## NaLa2TlTe4 in #10
HSE06 results
remark: without LO-TO splitting
top optical phonon: 147 cm-1

## YbNi2Si2 in #139
PBEsol results
remark: without LO-TO splitting
top optical phonon: 394 cm-1

## InGa2AlSb4 in #121
TM results
remark: doubtful
mean electron mass: 0.04 m_e

## HfZrN in #65
HISS results
calculated band gap: 0.00 eV

## V2PtS4Se2 in #12
r2SCAN results
net moment: 0.25 μB/atom

## CaZnGa6 in #123
r2SCAN results
density: 5.831 g/cm³
mean distance to the nearest neighbour: 2.827 Å
lattice constant a: 4.516 Å
lattice constant c: 7.314 Å
mean distance from the Ca site to its 12 nearest neighbours: 3.121 Å

## Rb2InSbI6 in #146, at p = 1 GPa
HISS+SOC results
calculated smallest direct gap: 0.357 eV

## SrCuIrGe2 in #119
PET-OMat-S (machine-learned potential) results
remark: without LO-TO splitting
top optical phonon: 215 cm-1

## VTaP2 in #26
r2SCAN results
volume: 14.8 Å³/atom

## Cd2SeTe in #122
PET-OMAD-S (machine-learned potential) results
elastic constant C44: 20.00 GPa
Poisson's ratio (Hill average): 0.365
longitudinal speed of sound in a polycrystal: 3.307 km/s
transverse speed of sound in a polycrystal: 1.524 km/s
elastic Debye temperature: 162.7 K

## HfAuAgZn in F-43m
r2SCAN results
energy of formation: -0.26 eV/atom

## Zr3C2 in P-3m1
RPA@r²SCAN results
energy of formation: -0.84 eV/atom

## BeAg2GeS4 in #82, shear strain of +1.12% between the [110] and [001] directions
r²SCAN0+SOC results
calculated band gap: 3.62 eV

## LaCuP in #194
PBEsol results
resistivity times mean free path, ρλ (along c): 21.24 10⁻¹⁶ Ω m²
Poisson's ratio (Hill average): 0.238
longitudinal speed of sound in a polycrystal: 5.455 km/s
transverse speed of sound in a polycrystal: 3.200 km/s
elastic Debye temperature: 393.6 K

## HfMgB4 in #191, 1/1 superlattice
PBEsol results
remark: doubtful
resistivity from phonons at 300 K (in the basal plane): 7.639 μΩ cm
resistivity from phonons at 300 K (along c): 6.122 μΩ cm
electron-phonon coupling constant λ: 0.195

## Na2LaBiTeS3 in #6, uniaxial strain ∥ [001]: -0.5%
r²SCAN+rVV10+SOC results
volume: 26.5 Å³/atom

## Ba3HfTi2O9 in #164
LDA+U results
mean electronic relative permittivity: 5.567
long-wavelength refractive index (mean over directions): 2.359
birefringence (extraordinary less ordinary index): -0.003

## WZrO4 in #44
PBEsol results
density of states within about 0.2 eV of the Fermi level: 0.641 states/eV per atom
shear modulus (Hill average): 12.42 GPa
Young's modulus (Hill average): 36.11 GPa
Poisson's ratio (Hill average): 0.454
longitudinal speed of sound in a polycrystal: 5.574 km/s
transverse speed of sound in a polycrystal: 1.621 km/s

## PtNi2Ga3 in #123
PET-OMat-S (machine-learned potential) results
lowest optical phonon at the zone centre (negative if imaginary): 40.27 cm⁻¹

## Sn2Si2CGe3 in #38, uniaxial strain ∥ [001]: -3%
r2SCAN results
volume: 21.3 Å³/atom

## Al2SnSe in I-42d, +3% biaxial strain in the (110) plane
r2SCAN results
energy relative to the unstrained cell: 16.09 meV/atom
mean in-plane stress, positive in tension: 3.065 GPa

## PdNiTe4 in #10
HSE06+D3(BJ) results
energy of formation: -0.39 eV/atom

## GaAl2B2N5 in #44
optPBE-vdW results
volume: 8.8 Å³/atom

## LaAu2AgZn2 in #164
PBEsol results
remark: doubtful
resistivity times mean free path, ρλ (along c): 15.75 10⁻¹⁶ Ω m²

## ZnHfN2 in #166
PBEsol results
remark: doubtful
mean electron mass: 0.48 m_e

## ZnAl4Sb4S in R3m
WC results
mean electron mass: 0.14 m_e

## Zn2Sn2S3Se in #160
r2SCAN results
remark: doubtful: it relaxed to a cell whose proportions differ from the given one's by over 8%
energy of formation: -0.56 eV/atom

## ZrCu4Al in #216
HSEsol results
density of states within about 0.2 eV of the Fermi level: 0.435 states/eV per atom

## Y2TeSe in #99
LDA results
volume: 25.1 Å³/atom

## rock-salt BaO
r2SCAN results
remark: without LO-TO splitting
top optical phonon: 105 cm-1
experimental value: highest zone-centre phonon 146 cm⁻¹ (infrared TO mode)

## MgLuNO in #123
LDA results
remark: doubtful: it includes the strain energy of another functional's geometry
energy of formation: -2.45 eV/atom

## LaInTe2 in #160
LDA results
energy of formation: -0.95 eV/atom